{"formula": "SeS₂", "sg": "No. 5", "xc": "revPBE+D3(BJ)", "calculated band gap [eV]": 1.41}
{"formula": "GaAlN2", "sg": "P-6m2", "xc": "r2SCAN", "electron effective mass [electron masses]": 0.23}
{"formula": "Si5Ge4Sn", "sg": "R3m", "xc": "PBE", "density of states within about 0.2 eV of the Fermi level [states/eV per atom]": 0.083}
{"formula": "Pb₂HfNbO₆", "sg": "No. 123", "xc": "MACE-MPA-0 (machine-learned potential)", "remark": "without LO-TO splitting", "highest zone-center phonon [cm⁻¹]": 647}
{"formula": "HfRuN2", "sg": "P4/mmm", "xc": "HSE06", "remark": "doubtful: the k-mesh, or the interpolation on it, may be too coarse", "magnetic moment [μB per atom]": 0.10}
{"formula": "VTi₃Si₄", "sg": "No. 47", "case": "biaxially strained by +1% in the (001) plane", "xc": "PBEsol", "lattice constant a [Å]": 3.535, "lattice constant b [Å]": 4.226, "lattice constant c [Å]": 7.448, "density [g/cm³]": 4.580, "mean distance to the nearest neighbour [Å]": 2.554, "shortest distance from V to its first shell of neighbours [Å]": 2.537}
{"formula": "ScInN2", "sg": "P4/mmm", "xc": "r2SCAN", "formation energy [eV per atom]": -1.00}
{"formula": "CuSn₅O₆", "case": "2D slab", "xc": "PBEsol", "density of states within about 0.2 eV of the Fermi level [states/eV per atom]": 0.070}
{"formula": "In4PAs2Sb", "sg": "Cm", "xc": "PET-OMat-S (machine-learned potential)", "volume [Å³ per atom]": 30.5}
{"formula": "Chevrel-phase NaMo₆Se₈", "case": "biaxially strained by -1.2% in the (0001) plane", "experiment": "unstrained NaMo6Se8 (R-3): volume = 20.66 Å³/atom (300 K, diffraction)", "xc": "PBEsol", "volume [Å³ per atom]": 19.9}
{"formula": "In₂Ga₅P₇", "sg": "No. 160", "case": "uniaxially strained by +1.5% along [1-100]", "xc": "PBEsol", "electron effective mass [electron masses]": 0.13}
{"formula": "CsPbBrCl2", "sg": "P4/mmm", "case": "-2% biaxial strain in the (100) plane", "xc": "MACE-MPA-0 (machine-learned potential)", "volume [Å³ per atom]": 38.6}
{"formula": "stannite Cu₂MnSnS₄", "sg": "No. 121", "experiment": "saturation moment per atom = 0.5875 μB (in a saturating field, 1.4 K, vibrating-sample magnetometry)", "xc": "PBEsol", "magnetic moment [μB per atom]": 0.60}
{"formula": "3R-ScCuO₂", "case": "shear strain of +2.25% between the [11-20] and [1-100] directions", "xc": "r²SCAN+D3(BJ)", "remark": "doubtful", "hole mass (harmonic mean over directions) [m_e]": 0.937}
{"formula": "PdZnPb₂O₆", "sg": "No. 146", "xc": "PBE", "electron effective mass [electron masses]": 1.49}
{"formula": "InBAsSb", "sg": "No. 160", "xc": "LDA", "remark": "without LO-TO splitting", "highest zone-center phonon [cm⁻¹]": 611}
{"formula": "KClF₂", "sg": "No. 166", "xc": "PBEsol+D3", "formation energy [eV per atom]": -1.80}
{"formula": "ordered Sn₀.₇₅Si₀.₂₅O₂", "sg": "No. 148", "xc": "revPBE", "hole mass (harmonic mean over directions) [m_e]": 2.255}
{"formula": "Ge₃C₅", "sg": "No. 215", "xc": "r2SCAN", "hole mass (harmonic mean over directions) [m_e]": 0.429, "shear modulus (Hill average) [GPa]": 193.6, "Young's modulus (Hill average) [GPa]": 450.1, "elastic constant C11 [GPa]": 423.1, "elastic constant C12 [GPa]": 121.9}
{"formula": "AgInCr₂O₈", "sg": "No. 82", "xc": "PBE", "remark": "doubtful", "volume [Å³ per atom]": 11.9}
{"formula": "wurtzite GaSb", "sg": "P63mc", "case": "-2% biaxial strain in the (10-10) plane", "xc": "PBEsol", "volume [Å³ per atom]": 27.7}
{"formula": "TaMoS₄", "case": "2D slab", "xc": "r²SCAN+rVV10", "work function [eV]": 6.13}
{"formula": "ordered InP₀.₈Sb₀.₂", "sg": "No. 119", "case": "uniaxially strained by +2% along [100]", "xc": "PBEsol", "volume [Å³ per atom]": 27.3}
{"formula": "Sr₃O₂Se", "sg": "No. 139", "xc": "HSE06@PBE", "calculated smallest direct gap [eV]": 3.401}
{"formula": "Fe₅Pt₃Ni₄", "sg": "No. 6", "case": "biaxially strained by +1.2% in the (001) plane", "xc": "PBEsol", "density of states within about 0.4 eV of the Fermi level [states/eV per atom]": 0.994, "spin polarisation near the Fermi level [%]": -38.03, "largest spin moment on one atom [μB]": 2.847, "energy relative to the unstrained cell [meV/atom]": 4.172, "mean in-plane stress, positive in tension [GPa]": 4.504}
{"formula": "Hf₂WTiO₈", "sg": "No. 6", "case": "biaxially strained by -0.8% in the (001) plane", "xc": "PET-OMat-S (machine-learned potential)", "volume [Å³ per atom]": 12.1}
{"formula": "beta-HgS", "case": "at the lattice parameters of CdS", "experiment": "HgS (F-43m): optical gap = 0.54 eV (film, absorption edge from transmission and reflection)", "xc": "PBEsol+U", "calculated band gap [eV]": 0.00}
{"formula": "SnSe", "case": "sheet", "xc": "rev-vdW-DF2", "electron affinity [eV]": 3.55}
{"formula": "NbReB", "sg": "No. 69", "case": "uniaxially strained by +3% along [001]", "xc": "SevenNet-l3i5 (machine-learned potential)", "volume [Å³ per atom]": 12.8}
{"formula": "LaLuAl2O6", "sg": "P-3m1", "case": "at 5 GPa", "xc": "SCAN", "calculated band gap [eV]": 4.27}
{"formula": "ordered MoS₀.₅Se₀.₅Te", "sg": "No. 8", "case": "shear strain of +6.75% between the [100] and [010] directions", "xc": "LDA", "electron effective mass [electron masses]": 0.77}
{"formula": "HfVTe4", "sg": "P2/m", "xc": "PBE", "magnetic moment [μB per atom]": 0.23}